First-principles data

revPBE predicts that Co2Ru4WMo in P-6m2, hexagonal has a net spin moment of 0.40 μ_B/atom.
PBE gives TaMoW2N4 in P3m1, trigonal (-3.6% uniaxial strain along [1-100]) a DOS near EF (about ±0.2 eV) of 0.311 states/eV per atom, an elastic strain energy of 23.45 meV/atom and a uniaxial stress σ (positive in tension) of -20.89 GPa.
Experiment gives CaTiO3 (Pnma) a volume of 11.18 Å³/atom (diffraction). r2SCAN gives calcium titanium trioxide in P4mm, tetragonal a V/N of 11.7 A^3/atom.
mBJ gives In5GaAs6 in Pm a calculated smallest valence-to-conduction band gap at the same k-point of 0.348 eV.
PBE gives Na3As-type trisodium phosphide a stiffness matrix element C33 of 60.39 GPa, a stiffness matrix element C44 of 10.71 GPa, a Hill-averaged Poisson ratio of 0.257, a longitudinal acoustic velocity (polycrystalline average) of 5.035 km s⁻¹, a polycrystalline shear wave velocity of 2.881 km s⁻¹ and a ΘD (elastic) of 332.4 K.
PW91 predicts that RhCu in P-6m2 has a net spin moment of 0.15 μ_B/atom.
PBE predicts that an ultrathin sheet of zirconium(IV) molybdate (+1% biaxial strain in its plane) has an elastic strain energy of 1.072 meV/atom and an average in-plane stress σ2D (+ tensile, − compressive) of 0.815 N/m.
r2SCAN predicts that B2 AlIr in Pm-3m, cubic has a longitudinal acoustic velocity (polycrystalline average) of 5.443 km s⁻¹, a polycrystalline shear wave velocity of 2.857 km s⁻¹ and a ΘD (elastic) of 400.3 K.